First-principles data

Measurements on V2O5 (orthorhombic Pmmn) find an optical gap of 2.08 eV (powder, 300 K, UV-vis diffuse reflectance). r2SCAN+rVV10 predicts that B-V2O5 (space group C2/c) has a computed bandgap energy of 1.64 eV.
r²SCAN gives SrNi12B6 (space group R-3m) a computed bandgap energy of 0.00 eV.
r2SCAN+D4 predicts that Ag2SeO4 (space group Fddd) has a computed bandgap energy of 0.89 eV.
r²SCAN gives LiAlO2 (space group Fd-3m) a computed bandgap energy of 7.36 eV.
HSE06 predicts that UB2O6 (space group C2/c) has a computed bandgap energy of 4.77 eV.
HSE06 predicts that Hg(NO3)2 (space group Ccce) has a computed bandgap energy of 3.42 eV.
DD-r2SCANH with spin-orbit coupling predicts that Ba2CuO2Br (space group R-3m) has a computed bandgap energy of 4.97 eV.
HSE06 gives BeNiF6 (space group R-3) a computed bandgap energy of 3.68 eV.
r²SCAN gives LaPt2Si (space group Cmcm) a computed bandgap energy of 0.00 eV.
As measured, AgBiI4 (rudorffite, hexagonal setting, R-3m) has a band gap of 1.72 eV (powder, UV-vis diffuse reflectance). r2SCAN+rVV10 gives AgBiI4 (space group P2/m) a computed bandgap energy of 1.29 eV.
HSE06 gives Rb2CF6 (space group I-42m) a computed bandgap energy of 6.89 eV.
r²SCAN predicts that RbBeBO3 (space group P-6) has a computed bandgap energy of 4.14 eV.
Measurements on LaPdBi (F-43m) find a band gap of 0.05 eV (polycrystal, Arrhenius slope of high-temperature resistivity). r2SCAN+rVV10 gives LaPdBi (space group P63mc) a computed bandgap energy of 0.00 eV.
HSE06 gives NaGe2AsCl14 (space group P-31c) a computed bandgap energy of 2.88 eV.
HSE06 predicts that Li3AgTe2 (space group Cmcm) has a computed bandgap energy of 2.52 eV.
HSE06 predicts that RbSrCl3 (space group Pm-3m) has a computed bandgap energy of 6.00 eV.
HSE06 predicts that PbGe13O28 (space group Cmmm) has a computed bandgap energy of 3.01 eV.
r2SCAN+rVV10 predicts that LaInTe2 (space group R-3m) has a computed bandgap energy of 0.50 eV.
r²SCAN predicts that NdLuNi2C4 (space group Amm2) (remark: 4f levels left out) has a computed bandgap energy of 0.00 eV.
HSE06 predicts that Cs2PdI2Cl4 (space group I4/mmm) has a computed bandgap energy of 1.52 eV.
r²SCAN gives LiRhIrSi2 (space group P4/nmm) a computed bandgap energy of 0.00 eV.
HSE06 gives CuScSe2 (space group C2/m) a computed bandgap energy of 1.53 eV.
HSE06 predicts that BiSF (space group P21/m) has a computed bandgap energy of 2.29 eV.
HSE06 predicts that Ca12MgO13 (space group R-3) has a computed bandgap energy of 5.43 eV.
HSE06 predicts that HgZnO2 (space group P63/mmc) has a computed bandgap energy of 2.24 eV.
In experiments on Bi2O3 (α), the band gap is 2.85 eV (indirect). HSE06 gives Bi2O3 (space group P-3m1) a computed bandgap energy of 1.97 eV.
HSE06 predicts that CsNa2BO3 (space group Pmmn) has a computed bandgap energy of 5.20 eV.
HSE06 predicts that ZnBeO2 (space group I-42d) has a computed bandgap energy of 4.60 eV.
HSE06 gives HfSnO4 (space group Cmmm) a computed bandgap energy of 4.11 eV.
When Nb5GaSn2 (I4/mcm) is measured, the band gap is 0 eV (a metal, no gap). r²SCAN gives Nb5GaSn2 (space group I4/mcm) a computed bandgap energy of 0.00 eV.
HSE06+D3 predicts that HfBrCl (space group P-3m1) has a computed bandgap energy of 1.28 eV.
As measured, BaSnO3 (Pm-3m) has a band gap of 2.95 eV (cubic perovskite, single crystal, optical transmission). HSE06 predicts that cubic BaSnO3 (space group Pm-3m) has a computed bandgap energy of 2.51 eV.